DFT results

## Nb2CN [P4/mmm]
GGA-PBE results
average volume per atom: 11.1 A^3/atom

## body-centered cubic Co
GGA-PBEsol results
average volume per atom: 10.5 A^3/atom
experiment: Co (Fm-3m): volume 11.13 Å³/atom (291 K, diffraction)

## TiSiO4 [Cmmm]
rigid-ion Morse (force field) results
average volume per atom: 9.4 A^3/atom

## Co2NiSi6 [P-3m1]
PET-OMat-S (machine-learned potential) results
average volume per atom: 12.9 A^3/atom

## HYO2 [Pmn2_1]
MACE-MPA-0 (machine-learned potential) results
average volume per atom: 11.8 A^3/atom

## Sc2AsPO8 [I-4m2]
GGA-PBE results
average volume per atom: 11.4 A^3/atom

## SnPbS2 [P4/mmm]
PET-OMAD-S (machine-learned potential) results
average volume per atom: 24.7 A^3/atom

## SnPtS4 [C2/m]
PET-OMat-S+D3(BJ) (machine-learned potential) results
average volume per atom: 20.3 A^3/atom

## Y2ScInN4 [P4mm]
PET-OMat-S (machine-learned potential) results
average volume per atom: 13.6 A^3/atom

## alpha-WP2
GGA-PBE results
average volume per atom: 14.8 A^3/atom
experiment: volume 14.60 Å³/atom (diffraction)

## SrPb3 [Pm-3m]
GGA-PBE results
average volume per atom: 32.3 A^3/atom
experiment: SrPb3 (P4/mmm): volume 30.84 Å³/atom (diffraction)

## ordered Si0.375Ge0.625 [P-43m]
PET-OMAD-S (machine-learned potential) results
average volume per atom: 21.6 A^3/atom

## L10 NiCu [P4/mmm]
MACE-MPA-0 (machine-learned potential) results
average volume per atom: 11.5 A^3/atom

## Ge3SiO8 [P2/m]
rigid-ion Morse (force field) results
average volume per atom: 9.1 A^3/atom

## YTaSe5S [Pm]
r2SCAN+D3(BJ) results
average volume per atom: 23.2 A^3/atom

## IrCuAl4 [I422]
GGA-PBE results
average volume per atom: 15.4 A^3/atom